Task: estimate the r2SCAN meta-GGA result for AlN with 8.33% cation-site In doping in the layered-hexagonal (h-BN-type) phase, layers held planar (Al₄₄In₄N₄₈ SQS supercell, one configuration, coherent with wurtzite (0001) at -1% biaxial strain) (remark: not checked against measurements).
Answer: a lattice parameter 3.111 Å and c-axis lattice parameter 4.616 Å

Task: estimate the DFT (PBEsol) result for zincblende Al₀.₆₇Sc₀.₃₃N with 12.5% Ge and 4.17% charge-compensating vacancies on the cation sublattice (cell and ions relaxed to zero stress, single Al₂₄Sc₁₆Ge₆N₄₈ SQS cell) (remark: not checked against measurements).
Answer: a lattice parameter 4.553 Å

Task: estimate the HSE06 hybrid DFT result for calcium- and titanium-codoped wurtzite Al₀.₆₇Sc₀.₃₃N, with 2.08% and 2.08% of cation sites occupied, respectively (cell and ions relaxed to zero stress, single Al₃₀Sc₁₆TiCaN₄₈ SQS cell) (remark: not checked against measurements).
Answer: a lattice parameter 3.284 Å and c-axis lattice parameter 4.994 Å

Task: estimate the r2SCAN+rVV10 result for BaTiO₃ perovskite containing 1 barium vacancy and 1 oxygen vacancy per 8 formula units (lowest-energy config. found, stress = 0, SG Cm, pseudocubic a ≤ b ≤ c) (remark: not checked against measurements).
Answer: unit cell parameter a 3.949 Å, unit-cell dimension b 3.949 Å, c-axis lattice constant 4.093 Å, cell volume divided by the number of formula units 63.83 Å³, mean bridging-anion bond angle between neighbouring octahedra 170.2 deg and greatest deviation of any interaxial angle from 90° 0.2 deg

Task: estimate the r2SCAN+rVV10 result for layered hexagonal (held flat) GaN with La on 33.3% of the cation sites (clamped to the wurtzite phase's (0001) plane at +3% biaxial strain, one quasi-random Ga32La16N48 cell) (remark: not checked against measurements).
Answer: a lattice parameter 3.534 Å and c-axis lattice parameter 5.483 Å

Q: What does DFT (PBEsol) give for layered hexagonal (held flat) GaN with La on 8.33% of the cation sites (clamped to the wurtzite phase's (0001) plane at +1% biaxial strain, one quasi-random Ga44La4N48 cell) (remark: not checked against measurements)?
A: The a lattice parameter is 3.285 Å and the c-axis lattice parameter is 5.144 Å.

Q: What does r2SCAN meta-GGA give for wurtzite Al0.83Sc0.17N with La on 2.08% of the cation sites (stress-free, one quasi-random Al39Sc8LaN48 cell) (remark: not checked against measurements)?
A: The a lattice parameter is 3.198 Å and the c-axis lattice parameter is 5.049 Å.

Q: What does r2SCAN meta-GGA give for PdLaP [P6₃/mmc]?
A: The unit-cell parameter a is 4.276 Å and the c-axis lattice parameter is 8.011 Å.
When it is measured, a = 4.269, c = 7.909 Å (Ni2In type).

Task: estimate the r2SCAN meta-GGA result for HfO₂ (polar orthorhombic Pca2₁) doped with Gd on 12.5% of the cation sublattice and charge-balanced by vacancies on 3.12% of O sites ((111) film, -2% epitaxial strain, one Hf₂₈Gd₄O₆₂ SQS supercell) (remark: not checked against measurements).
Answer: a lattice parameter 5.223 Å, cell length b 5.052 Å and c-axis lattice parameter 5.118 Å

Task: estimate the r2SCAN meta-GGA result for magnesium- and hafnium-codoped wurtzite AlN, with 16.7% and 16.7% of cation sites occupied, respectively (cell and ions relaxed to zero stress, single Al₃₂Mg₈Hf₈N₄₈ SQS cell) (remark: not checked against measurements).
Answer: a lattice parameter 3.239 Å and c-axis lattice parameter 5.046 Å

Task: estimate the r2SCAN+rVV10 result for the 180° domain wall on (21-30) in wurtzite Ga0.935Sc0.065N (an IDB* with a kink every 2½ cells, whose step moves those kinks, one random arrangement of 216 sites).
Answer: single-domain lattice constant a 3.198 Å and monodomain lattice parameter c 5.188 Å

Q: What does r2SCAN+rVV10 give for wurtzite AlN with Si on 12.5% of the cation sites and compensating vacancies on 4.17% of the cation sites (stress-free, one quasi-random Al40Si6N48 cell) (remark: not checked against measurements)?
A: The a lattice parameter is 3.088 Å and the c-axis lattice parameter is 4.945 Å.

Q: What does r2SCAN+rVV10 give for BaSnO₃ with the perovskite structure ((001) layer biaxially strained by +2%, P4/mmm space group, pseudocubic a axis no longer than b) (remark: not checked against measurements)?
A: The unit cell parameter a is 4.203 Å, the unit-cell dimension b is 4.203 Å, the c-axis lattice constant is 4.074 Å, the cell volume divided by the number of formula units is 71.98 Å³ and the mean bridging-anion bond angle between neighbouring octahedra is 180.0 deg.

Q: What does r2SCAN meta-GGA give for Gd-doped rocksalt Al₀.₆₇Sc₀.₃₃N with 4.17% of the cation sites substituted (cell and ions relaxed to zero stress, single Al₃₀Sc₁₆Gd₂N₄₈ SQS cell) (remark: not checked against measurements)?
A: The a lattice parameter is 4.271 Å.

Task: estimate the DFT-LDA result for w-AlN:La with La at 25% of cation sites, located in every other (0001) cation plane (no applied stress or strain, modeled with an Al₃₆La₁₂N₄₈ cell) (remark: not checked against measurements).
Answer: a lattice parameter 3.282 Å and c-axis lattice parameter 5.332 Å

Q: What does r2SCAN+rVV10 give for rock-salt GaN co-doped with 8.33 at.% Zn and 8.33 at.% Hf (cation basis) (cell and ions relaxed to zero stress, single Ga₄₀Zn₄Hf₄N₄₈ SQS cell) (remark: not checked against measurements)?
A: The a lattice parameter is 4.258 Å.

Q: What does r2SCAN+rVV10 give for In-doped rocksalt Al₀.₈₃Sc₀.₁₇N with 4.17% of the cation sites substituted (cell and ions relaxed to zero stress, single Al₃₈Sc₈In₂N₄₈ SQS cell) (remark: not checked against measurements)?
A: The a lattice parameter is 4.158 Å.

Task: estimate the r2SCAN+rVV10 result for TiO₂ with a rutile-type crystal structure ((111) film clamped to the lattice of SnO2, space group Cc, the ideal rutile cell's axes a ≤ b) (remark: not checked against measurements).
Answer: unit cell parameter a 4.740 Å, unit-cell dimension b 4.740 Å, c-axis lattice constant 2.960 Å, cell volume divided by the number of formula units 33.15 Å³ and greatest deviation of any interaxial angle from 90° 3.2 deg

Q: What does r2SCAN+rVV10 give for wurtzite GaN with B on 8.33% of the cation sites ((0001) film at 0% biaxial strain, one quasi-random Ga44B4N48 cell) (remark: not checked against measurements)?
A: The a lattice parameter is 3.125 Å and the c-axis lattice parameter is 5.093 Å.

Task: estimate the DFT-LDA result for yttrium-doped wurtzite GaN (16.7% of cation sites) ((0001) film, -1% epitaxial strain, one Ga₄₀Y₈N₄₈ SQS supercell) (remark: not checked against measurements).
Answer: a lattice parameter 3.225 Å and c-axis lattice parameter 5.247 Å

Task: estimate the r2SCAN+rVV10 result for Pca2₁ Hf₀.₅Zr₀.₅O₂ with 6.25% Ce on the cation sites (cell and ions relaxed to zero stress, single Hf₁₅Zr₁₅Ce₂O₆₄ SQS cell).
Answer: a lattice parameter 5.270 Å, cell length b 5.067 Å and c-axis lattice parameter 5.091 Å

Task: estimate the DFT (PBEsol) result for tantalum monoboride [Cmcm].
Answer: unit-cell parameter a 3.2642 Å, unit cell dimension b 8.6468 Å and c-axis lattice parameter 3.1444 Å
Experimentally, it has a = 3.275, b = 8.66, c = 3.153 Å (on the paper's own axes).

Q: What does r2SCAN meta-GGA give for Hf₀.₅Zr₀.₅O₂ (polar orthorhombic Pca2₁) doped with Mg on 3.12% of the cation sublattice and charge-balanced by vacancies on 1.56% of O sites ((111) film, +3% epitaxial strain, one Zr₁₆Hf₁₅MgO₆₃ SQS supercell) (remark: not checked against measurements)?
A: The a lattice parameter is 5.338 Å, the cell length b is 5.117 Å and the c-axis lattice parameter is 5.130 Å.

Q: What does r2SCAN meta-GGA give for PdLaAs [P6₃/mmc]?
A: The unit-cell parameter a is 4.405 Å and the c-axis lattice parameter is 8.013 Å.